{"compound": "CsCl-type AlCo", "system": "under biaxial strain of +2% in the (111) plane", "method": "DFT-HSE06", "remark": "without LO-TO splitting", "highest optical phonon frequency at Γ [cm-1]": 349}
{"compound": "CrW5", "space_group": "P4/mmm", "method": "HISS", "bulk modulus K [GPa]": 336}
{"compound": "Ta4V", "space_group": "R-3m", "method": "DFT-PBEsol", "bulk modulus K [GPa]": 204}
{"compound": "B1 AlN", "measured": "AlN (wurtzite, P63mc): band gap 6.0 eV (300 K)", "method": "AM05", "computed bandgap energy [eV]": 4.60}
{"compound": "AgPtSc2", "space_group": "P4/mmm", "method": "vdW-DF-cx", "average Fermi velocity [10⁵ m/s]": 5.002}
{"compound": "SnMo3S7Te", "space_group": "P3m1", "system": "uniaxially strained by +1% along [1-100]", "method": "DFT-PBEsol", "mean density of states in a window of roughly ±0.4 eV centred on EF [states/eV per atom]": 0.104}
{"compound": "Zn5STe4", "space_group": "I-4m2", "method": "vdW-DF-cx", "electron effective mass m* [m₀]": 0.10}
{"compound": "BiZn2SbO6", "space_group": "R-3", "method": "DFT-HSE06", "mean atomic volume [A^3/atom]": 13.1}
{"compound": "Ga4AsSb3", "space_group": "P3m1", "method": "DFT-r2SCAN", "D_calc [g/cm³]": 5.465, "mean nearest-neighbour distance [Å]": 2.578, "a [Å]": 4.245, "c-axis lattice parameter [Å]": 14.00, "⟨dNN⟩ (Ga site, 4-fold coordination) [Å]": 2.609}
{"compound": "InCuTiZr", "space_group": "P4mm", "method": "mBEEF", "mean density of states in a window of roughly ±0.2 eV centred on EF [states/eV per atom]": 0.768}
{"compound": "Sr2N2Cl", "space_group": "C2/c", "method": "MACE-MPA-0 (machine-learned potential)", "bulk modulus K [GPa]": 44}
{"compound": "BaMgC2O6", "space_group": "R-3", "measured": "BaMgC2O6 (R-3c): formation enthalpy -2351 kJ/mol, or -2.437 eV/atom (298.15 K, temperature dependence of the solubility product)", "method": "BLYP", "formation energy per atom [eV per atom]": -2.28}
{"compound": "Ga2InAs2Sb", "space_group": "P3m1", "method": "PET-OMat-S (machine-learned potential)", "bulk modulus K [GPa]": 46}
{"compound": "BiNaS2", "space_group": "Pm", "measured": "BiNaS2 (alloy, Fm-3m): band gap 1.4 eV (nanostructure, optical absorption)", "method": "AK13", "computed bandgap energy [eV]": 0.99}
{"compound": "Zn2Hg2CdSe5", "space_group": "R3m", "method": "DFT-PBEsol", "bulk modulus K [GPa]": 55}
{"compound": "Au2RbK2CsP2", "space_group": "Pm", "method": "DFT-HSE06", "mean atomic volume [A^3/atom]": 31.5}